## intermetallic MnIr [P63/mmc]
DFT (PBE) results
mean atomic volume: 14 Å³ per atom
expt.: MnIr (P4/mmm): volume 13.53 Å³/atom (diffraction)